| Compound | Space group | System | experiment | Method | Remark | Result |
|---|---|---|---|---|---|---|
| (221̄)-oriented Be₈Sn₈SbAs₁₂P₃ surface | C2 | - | - | r²SCAN | - | specific surface energy 0.83 J/m2 |
| MgCd2TeSe2 | Cmc21 | - | - | r²SCAN+rVV10 | - | density 4.98 g/cm³; cohesive energy 2.92 eV atom⁻¹ |
| Ag₂PbGeS₄ | Ama2 | - | - | r²SCAN | - | density 5.68 g/cm³; ΔE vs. competing phases -1 meV atom⁻¹; cohesive energy 3.44 eV atom⁻¹ |
| (011̄8)-oriented Y₄Se₃S surface | R3̄m | - | - | r²SCAN | - | r2SCAN energy change on adsorption of NH₃ without dissociation -0.93 eV |
| chalcopyrite LiInSe₂ | - | - | LiInSe2 (orthorhombic, Pna21): density 4.47 g/cm³ | r²SCAN+rVV10 | - | density 4.49 g/cm³; ΔE vs. competing phases -55 meV atom⁻¹; cohesive energy 3.44 eV atom⁻¹ |
| Fe₂Co₄GaSi | R3̄m | - | - | r²SCAN | - | B_0 222 GPa |
| In₃Te₂S₂ | C2/m | - | - | r²SCAN+rVV10 | - | E_f -0.52 eV atom⁻¹ |
| HgZn3Se4 | Pmn21 | Na on Zn's site | - | the study of a defect (r²SCAN+rVV10, against HSE06's band edges) | - | E_f(defect) at E_F = (E_V + E_C)/2 for the most favorable chemical potentials 0.72 eV; defect formation energy at mid-gap on the lowest-energy site under the most favorable growth conditions 0.61 eV |
| Ti₆BN₃ | P2₁/m | - | - | r²SCAN | the magnetic order is undecided | maximum local magnetic moment 0.08 Bohr magnetons; saturation magnetic polarisation J_s 0.03 T; magnitude of the spin polarization at the Fermi level 5 %; energy of the lowest non-ferromagnetic order relative to the ferromagnetic state 0.0 meV per magnetic atom |
| InSb | - | - | band gap 0.16 eV, band gap 0.17 eV (sphalerite, 300 K, direct) | HSE06 | - | calculated minimum direct band gap 0.37 eV; calculated fundamental gap including spin–orbit effects 0.11 eV |
| Gd5Y3O12 | I212121 | - | - | r²SCAN (on a learned potential's structures, which DFT didn't relax again where its forces were small, with any size correction from that potential's own relaxations) | - | diffusion barrier of interstitial copper along the most favourable path 0.991 eV |
| Sc₇V₉O₂₄ | P1 | - | - | r²SCAN | - | E_f -3.15 eV atom⁻¹ |